DFT results

GGA-PBE run on NdAlO2S (Pmmn) finished: mean atomic volume = 16.7 Å^3/atom
r²SCAN run on Ba2SrF6 (P-62m) finished: mean atomic volume = 16.5 Å^3/atom
r²SCAN run on BaSnS2 (P21/c) finished: mean atomic volume = 29.7 Å^3/atom [observed: volume = 28.57 Å³/atom (diffraction)]
r²SCAN run on LaNi3Pt2 (Cmmm) finished: mean atomic volume = 15.8 Å^3/atom
r²SCAN run on Li4Co3H12 (Im-3m) finished: mean atomic volume = 6.7 Å^3/atom
r²SCAN run on MgSiF6 (P21/c) finished: mean atomic volume = 11.4 Å^3/atom
r²SCAN run on CuCd2AlTe4 (I-4) finished: mean atomic volume = 31.0 Å^3/atom
r²SCAN run on Ca2Pt2SnSi (P21) finished: mean atomic volume = 23.8 Å^3/atom
r²SCAN+rVV10 run on LaAsTe (P21/m) finished: mean atomic volume = 29.1 Å^3/atom [observed: LaAsTe (Pnma): volume = 28.05 Å³/atom (153 K, diffraction)]
r²SCAN+rVV10 run on Hg2Al4Po3Te5 (Pm) finished: mean atomic volume = 33.2 Å^3/atom
r²SCAN+U+rVV10 run on NaCrPO4 (C2/c) finished: mean atomic volume = 11.5 Å^3/atom
r²SCAN run on SrGe4N6 (Cm) finished: mean atomic volume = 13.7 Å^3/atom